DFT results

formula & space group & system & observed & functional & atomic volume [Å^3/atom] \\
\hline
Mg$_2$TiO$_4$ (magnesium orthotitanate) & Imma & under 12 GPa & - & rigid-ion Morse (force field) & 10.2 \\
CF4 & Cmc21 & - & CF4 (C2/c): volume 13.32 Å³/atom (diffraction) & rev-vdW-DF2 & 13.6 \\
Cu$_4$Zn$_2$SiGeS$_8$ & C2 & uniaxial [010] strain of +3% & - & DFT-HSE06 & 18.7 \\
AgCu2Al3In & Amm2 & - & - & DFT-PBEsol & 15.8 \\
Cd$_2$InBiO$_6$ & R3 & - & - & DFT-r2SCAN & 13.4 \\
Li$_4$UO$_5$ & I4/m & biaxially strained by +1.5% in the (001) plane & - & r2SCAN+rVV10+SOC & 10.0 \\
USiS & P4/nmm & biaxially strained by +1.6% in the (001) plane & unstrained USiS (P4/nmm): volume 19.59 Å³/atom (diffraction) & DFT-PBEsol & 18.4 \\
Nb$_2$Ti$_2$BiSb & I4mm & - & - & DFT-HSE06 & 20.4 \\
Zr3Ti3Sn2Ge & P-62m & - & - & PET-OMat-S (machine-learned potential) & 20.2 \\
CrB$_3$ & R$\bar{3}$m & - & - & SevenNet-l3i5 (machine-learned potential) & 7.5 \\
MnNiZn$_6$ & I4/mmm & under 3 GPa & - & DFT-PBEsol & 12.5 \\
Cr3Si-type Nb$_3$Si & - & - & Nb3Si (Pm-3m): volume 18.79 Å³/atom (diffraction) & DFT-r2SCAN & 16.5 \\